Task: estimate the rev-vdW-DF2 result for ordered Hf0.6Ti0.4Se1.8Te0.2 (space group P3m1) (-4.5% [11-20] uniaxial strain, lateral dimensions fixed) (remark: doubtful: the average over energy may be far from the value at the Fermi level itself, and can even change the other way).
Answer: electronic DOS in a window of about ±0.4 eV centered on the Fermi energy 0.286 states/eV per atom

Task: estimate the GAM result for In5CN4 (space group I4/m) (+2.25% biaxial strain in the (110) plane).
Answer: theoretical energy band gap 0.00 eV

Task: estimate the rev-vdW-DF2 result for TaMo3S5Te3 (space group P3m1).
Answer: electronic DOS in a window of about ±0.4 eV centered on the Fermi energy 0.243 states/eV per atom

Task: estimate the PBEsol result for Ni3Fe (space group Pmmm).
Answer: electronic DOS in a window of about ±0.2 eV centered on the Fermi energy 1.024 states/eV per atom, mean carrier speed at the Fermi energy 2.675 10⁵ m/s, spin polarisation in the vicinity of the Fermi level -66.53 %, G_Hill 106.1 GPa, VRH Young's modulus 274.8 GPa and maximum site-projected spin moment 2.683 μ_B
Experiment gives Ni3Fe (Pm-3m) an ordered moment of 2.75 μB (for Fe, neutron diffraction).

Q: What does HSE06 give for CsMg2Cd2As3 (space group Pmmm)?
A: The K0 is 28 GPa.

Q: What does BEEF-vdW give for MoCl3 (space group Pm-3m)?
A: The volume per atom is 28.1 Å3/atom.
As measured, MoCl3 (C2/c) has a volume of 22.32 Å³/atom (diffraction).

Q: What does r2SCAN+D3(BJ) give for CO2 (space group P42/mnm)?
A: The min. optical phonon freq. at Γ (imag. as negative) is 103.0 cm^-1.

Q: What does r2SCAN give for Ti3Ir2NiGa2Al (space group Amm2)?
A: The formation energy per atom is -0.84 eV atom⁻¹.

Task: estimate the r2SCAN result for IrPt5 (space group C2/m) (pressurized to 16 GPa).
Answer: Debye temperature from elastic constants 299.5 K

Task: estimate the r2SCAN+D3(BJ) result for CBr3F (space group Pnma) (pressurized to 3 GPa) (remark: doubtful).
Answer: conduction-band effective mass 2.88 m0

Task: estimate the PBEsol result for Cs2CrF4 (space group I4/mmm) (remark: not the ground state; doubtful).
Answer: conduction-band effective mass 2.50 m0

Task: estimate the r2SCAN result for BaSnSb2O8 (space group C2/m).
Answer: volume per atom 16.5 Å3/atom